HgCd3S3Se (P3m1) by PW91 → V/N 27.0 Å³ per atom
InAlPSb (R3m, #160), +2% strain applied along the [112̄0] axis by r2SCAN meta-GGA → V/N 27.6 Å³ per atom
ordered Hf₀.₇₅Ti₀.₂₅O₂ (I4̄2m, #121) by DFT (PBE) → V/N 11.2 Å³ per atom
titanium(IV) sulfide (P6₃/mmc, #194), -0.5% strain applied along the [0001] axis by GFN1-xTB (tight binding) (remark: doubtful: it relaxed to a cell whose proportions differ from the given one's by over 8%) → V/N 17.0 Å³ per atom; vs measured: unstrained TiS2 (C2/m): volume = 39.12 Å³/atom (diffraction)
zincblende Si₀.₅Ge₀.₅, 4 GPa by DFT-LDA → V/N 19.9 Å³ per atom
W2Mo2Te5SSe2 (Cm), -2.4% biaxial strain in the (100) plane by r2SCAN+rVV10 → V/N 22.6 Å³ per atom
HfSi₃O₈ (Cmmm, #65) by DFT (PBEsol) → V/N 9.1 Å³ per atom
GeSc₂Te₄ (Fmmm, #69) by SevenNet-0 (machine-learned potential) → V/N 29.0 Å³ per atom
SnSi3O8 (P3) by rigid-ion Morse (force field) → V/N 18.5 Å³ per atom
BaAl2ZrO6 (P4/mmm) by DFT (PBE) → V/N 10.8 Å³ per atom
rubidium graphite (P6/mmm, #191), +3% (0001) biaxial strain by DFT (PBEsol) → V/N 13.9 Å³ per atom
BaSrMn₂O₆ (P6̄m2, #187), ferromagnetic (0001) sheets with alternating magnetization by DFT (PBE) → V/N 13.5 Å³ per atom
HfNbAlC (P6₃mc, #186) by SevenNet-l3i5 (machine-learned potential) → V/N 15.7 Å³ per atom
BFO (P4mm, #99) by DFT-LDA → V/N 12.6 Å³ per atom; vs measured: BiFeO3 (R3c): volume = 12.46 Å³/atom (298 K, diffraction)
CSi₃ (P3m1, #156), +1.2% strain applied along the [0001] axis by DFT (PBEsol) → V/N 14.4 Å³ per atom
copper indium oxide (P3m1, #156), 4 GPa by PET-MAD-S 1.6 (machine-learned potential) → V/N 13.2 Å³ per atom; vs measured: CuInO2 (R-3m) at ambient pressure: volume = 13.60 Å³/atom (diffraction)
ordered CdS₀.₆Se₀.₄ (R3m, #160) by PET-MAD-S 1.6 (machine-learned potential) → V/N 26.7 Å³ per atom
CaYVO₄ (Cmcm, #63) by PBE+U → V/N 12.7 Å³ per atom
W₃AlC₂ (P6₃/mmc, #194) by PET-OMat-S (machine-learned potential) → V/N 12.5 Å³ per atom
Al₃P₂Sb (P3m1, #156) by DFT-LDA → V/N 22.8 Å³ per atom
Al2TaNbS8 (C2) by MACE-MPA-0 (machine-learned potential) → V/N 27.9 Å³ per atom
CsRbZrCl6 (F-43m) by DFT (PBEsol) → V/N 29.8 Å³ per atom
BiCu₃S₃ (R3̄, #148), +0.8% (0001) biaxial strain by DFT (PBEsol) → V/N 18.2 Å³ per atom; vs measured: unstrained BiCu3S3 (P212121): volume = 19.26 Å³/atom (diffraction)
BaPbHf₂O₆ (P4/mmm, #123), +2.25% (110) biaxial strain by MACE-MPA-0 (machine-learned potential) → V/N 15.0 Å³ per atom
WRuN2 (P3m1) by DFT (PBE) → V/N 10.2 Å³ per atom
ordered In₀.₅Ga₀.₅N (P3m1, #156), -3% (112̄0) biaxial strain by PET-OMAD-S (machine-learned potential) → V/N 13.0 Å³ per atom
hafnium tetrachloride (P2/c, #13) by PET-OMat-S+D3(BJ) (machine-learned potential) → V/N 27.4 Å³ per atom; vs measured: volume = 27.35 Å³/atom (diffraction)
PbGe₃ (P3m1, #156) by DFT-LDA → V/N 26.2 Å³ per atom
AuSbSSe (R3m, #160), 4 GPa by DFT (PBEsol) → V/N 25.3 Å³ per atom
wurtzite silicon carbide, -0.5% (0001) biaxial strain by PET-OMat-S+D3(BJ) (machine-learned potential) → V/N 10.2 Å³ per atom; vs measured: unstrained SiC (P63mc): volume = 10.34 Å³/atom (diffraction)
Ti₃TaNb₄Ru₈ (P4mm, #99), 16 GPa by PET-OMat-S (machine-learned potential) → V/N 14.6 Å³ per atom
TiNbAl₆ (Cmmm, #65) by r2SCAN meta-GGA → V/N 15.7 Å³ per atom